First-principles data

half-Heusler VRuSb (F-43m), (110) surface, ending in VRuSb over VRuSb, from the bulk band edges
functional: r2SCAN meta-GGA
ionization potential: 4.52 eV

weberite-type Gd3NbO7 (C2221), (110)-oriented surface, terminated by O over 2 O, from the bulk band edges
functional: HSE06 hybrid DFT
EA: 2.56 eV

BaAgScTe2Se (Cmcm), v(Se)
functional: r2SCAN+rVV10 with HSE06 band edges
remark: further charges may be stable; By its imaginary polar vibration the perfect crystal would distort at 0 K, and these numbers are for the undistorted form
zero-phonon line for electron capture in charge state +1: 0.98 eV
relaxation energy for electron capture in charge state +1: 0.37 eV
⟨ħω⟩ (e⁻ capture, initial q = +1): 17 meV
Huang–Rhys factor S (lower bound, electron capture, q = +1): 21.5
classical ΔEb for nonradiative electron capture at charge +1: 0.25 eV
PL peak position for radiative electron capture by the +1 charge state: 0.61 eV

Sr2Bi2O2S3 (C2/m), N(O), at the chemical potential limit most favorable to the defect
functional: r2SCAN with HSE06 band edges
midgap formation energy: 3.22 eV

Ba2Mg(BO3)2 (R-3m), O(i), at the chemical potential limit most favorable to the defect
functional: r2SCAN with HSE06 band edges
remark: further charges may be stable
midgap formation energy: 0.32 eV

Sr2FeRuO6 (C2/m), (20-1)-oriented surface, terminated by half a layer of Fe over O, from the bulk band edges
functional: HSE06 hybrid DFT
EA: 2.59 eV

BeO (P42/mnm), Cu on Be's site
functional: r2SCAN with HSE06 band edges
remark: further charges may be stable
unpaired electron number in the q = +1 state: 2
unpaired electron number in the q = 0 state: 1
unpaired electron number in the q = -1 state: 0.00
unpaired electron number in the q = -3 state: 0.00

ordered Mg0.5Zn0.5O (R-3m), neutral v(Zn), Zn-rich
functional: r2SCAN meta-GGA
E_f (unrelaxed): 6.85 eV
change in total magnetic moment: 0.0 μB

C8H6CdClN3O3S (P21)
functional: r2SCAN+rVV10
computed 1L band gap: 3.67 eV

stannite-type CuZn2GaS4, v(Zn), at the chemical potential limit most favorable to the defect
functional: r2SCAN with HSE06 band edges
remark: further charges may be stable
formation energy (charge -1, Fermi level at VBM): 2.19 eV
formation energy (charge -2, Fermi level at VBM): 3.09 eV

CsCu2Sc3Te6 (C2/m), (710)-oriented surface, terminated by CuTe over CsSc3Te4
functional: r2SCAN+rVV10
surface formation energy: 0.64 J m-2

CdSe0.114S0.886 (F-43m), random substitutional alloy
functional: r2SCAN+rVV10
volume per atom: 25.4 Å³/atom

magnesium orthotellurate (R-3), N(O), frac. coords [0.03, 0.19, 0.88], Wyckoff symbol 18f
functional: r2SCAN with HSE06 band edges
emission bandwidth at room temperature for hole capture by a center of charge -1: 0.69 eV

BaB2O4 (R3c)
functional: r2SCAN meta-GGA
volume per atom: 13.8 Å³/atom
observed: volume 13.75 Å³/atom (98 K, diffraction)

YCo3O6 (C2/m), vanadium at the Co position, 4h site at (0, 0.17, 0.5)
functional: r2SCAN with HSE06 band edges
emission bandwidth at room temperature for hole capture by a center of charge 0: 0.42 eV

α-quartz SiO2 (P3221), As on Si's site next to Ga on Si's site
functional: HSE06 hybrid DFT
metastable E(0/−) - E_VBM: 5.61 eV
metastable E_CBM - E(0/−): 2.18 eV
metastable E(−/2−) - E_VBM: 5.39 eV
metastable E_CBM - E(−/2−): 2.39 eV

ordered InAs0.5P0.5 (I-42d), (110)-oriented surface, terminated by In2AsP over In2AsP, from the bulk band edges
functional: HSE06 hybrid DFT
EA: 4.48 eV

ZrPd (Cmcm), (001) surface, ending in ZrPd over ZrPd
functional: r2SCAN meta-GGA
shift of the outer Zr atoms toward the vacuum, relative to the slab midplane: -0.12 angstrom
shift of the outer Pd atoms toward the vacuum, relative to the slab midplane: -0.07 angstrom

CrSeI (Cmcm)
functional: r2SCAN+rVV10
magnetization M: 1.00 Bohr magnetons per atom

ordered Cd0.5Zn0.5Se (R3m), Se(Zn)
functional: DD-RSH-CAM
E(2+/+) - E_VBM: 0.18 eV
E_CBM - E(2+/+): 2.08 eV
E(+/0) - E_VBM: 0.58 eV
E_CBM - E(+/0): 1.68 eV
E(0/−) - E_VBM: 1.84 eV
E_CBM - E(0/−): 0.42 eV

ErAgPb (P-62m), (11-21)-oriented surface, terminated by 2 Pb over 2 Er
functional: r2SCAN meta-GGA
work function Φ: 4.08 eV

K3Au3Sb2 (R-3m), Sr(Au), at the chemical potential limit most favorable to the defect
functional: r2SCAN+rVV10 with HSE06 band edges
remark: further charges may be stable
midgap formation energy: 1.92 eV

Ag3AuF8 (C222), (011)-oriented surface, terminated by F over 3 F
functional: r2SCAN meta-GGA
scalar surface stress ½ Tr f (positive if tensile): 0.6 N/m

KC6O3NH2Cl2 (P-1), (01-1) surface, ending in half a plane of Cl over H, from the bulk band edges
functional: HSE06 hybrid DFT
EA: 3.33 eV